Computed values

Compound  Symmetry  Case  Theory  Remark  Result  experiment
Sn3Si7  I-4m2  +3% uniaxial strain along [110]  DFT-PBEsol  doubtful: the average over energy may be far from the value at the Fermi level itself, and can even change the other way  mean density of states in a window of roughly ±0.2 eV centred on EF 0.148 states/eV per atom  -
IrPtGe  #216  -  DFT-HSE06  -  mean density of states in a window of roughly ±0.2 eV centred on EF 0.257 states/eV per atom; mean carrier speed at the Fermi energy 11.86 10⁵ m/s; isotropic shear modulus μ (Hill approximation) 84.81 GPa; VRH-averaged elastic modulus E 227.2 GPa; elastic stiffness constant C11 402.3 GPa; elastic stiffness constant C12 152.6 GPa  -
In4SbAs3  #221  -  DFT-r2SCAN  -  mean density of states in a window of roughly ±0.2 eV centred on EF 0.580 states/eV per atom  -
YAuF6  #148  -  PBEsol+U  -  mean density of states in a window of roughly ±0.2 eV centred on EF 0.899 states/eV per atom  -
Mn2Fe3  #69  under 3 GPa  DFT-PBEsol  -  mean density of states in a window of roughly ±0.2 eV centred on EF 1.323 states/eV per atom; spin polarization near the Fermi level 45.15 %; largest atomic spin magnetic moment 2.207 μB  -
Ti2Zr2N3  #12  constrained to the Ti2V2N3 lattice  WC  -  mean density of states in a window of roughly ±0.2 eV centred on EF 0.355 states/eV per atom  -
Sn2Pb3Si3  #35  +1% (001) biaxial strain  DFT-PBEsol  -  mean density of states in a window of roughly ±0.2 eV centred on EF 0.175 states/eV per atom; strain-induced change in total energy 1.015 meV per atom; average in-plane stress (tensile positive) 0.570 GPa  -
rutile VO2  -  constrained to the CrO2 lattice  PBEsol+U  -  mean density of states in a window of roughly ±0.2 eV centred on EF 0.089 states/eV per atom; spin polarization near the Fermi level 100 %; largest atomic spin magnetic moment 1.010 μB  -
Ti2Ru  #164  -  PBEsol+SOC  -  mean density of states in a window of roughly ±0.2 eV centred on EF 1.001 states/eV per atom; largest atomic spin magnetic moment 0.792 μB; maximum absolute local orbital moment 0.019 μB  -
RhSn2  #140  +1% (001) biaxial strain  r2SCAN+D3(BJ)  -  mean density of states in a window of roughly ±0.2 eV centred on EF 0.365 states/eV per atom; strain-induced change in total energy 2.828 meV per atom; average in-plane stress (tensile positive) 2.459 GPa  -
Ti2TaW2N5  #156  -  DFT-r2SCAN  -  mean density of states in a window of roughly ±0.2 eV centred on EF 0.396 states/eV per atom  -
B19 TiAu  -  -3% (100) biaxial strain  AM05+SOC  -  mean density of states in a window of roughly ±0.2 eV centred on EF 1.130 states/eV per atom; largest atomic spin magnetic moment 0.320 μB; maximum absolute local orbital moment 0.005 μB  unstrained TiAu (orthorhombic Pmma): ordered moment 0.15 μB (for Ti, neutron diffraction)
CaHfP  P4/nmm  -  DFT-PBEsol  -  mean density of states in a window of roughly ±0.2 eV centred on EF 0.367 states/eV per atom; isotropic shear modulus μ (Hill approximation) 49.29 GPa; VRH-averaged elastic modulus E 122.7 GPa; elastic stiffness constant C11 145.6 GPa; elastic stiffness constant C12 84.42 GPa; elastic stiffness constant C13 35.06 GPa  -
MoAs  #187  uniaxial [0001] strain of -3%  rSCAN  -  mean density of states in a window of roughly ±0.2 eV centred on EF 0.495 states/eV per atom; mean carrier speed at the Fermi energy 5.033 10⁵ m/s; strain-induced change in total energy 15.30 meV per atom; uniaxial tensile stress (negative in compression) -10.11 GPa  -
Ca2ZnAuN  P4/mmm  -  BLYP  -  mean density of states in a window of roughly ±0.2 eV centred on EF 0.594 states/eV per atom  -
Pt3Rh  #221  -  rSCAN  -  mean density of states in a window of roughly ±0.2 eV centred on EF 1.728 states/eV per atom; mean carrier speed at the Fermi energy 3.533 10⁵ m/s  -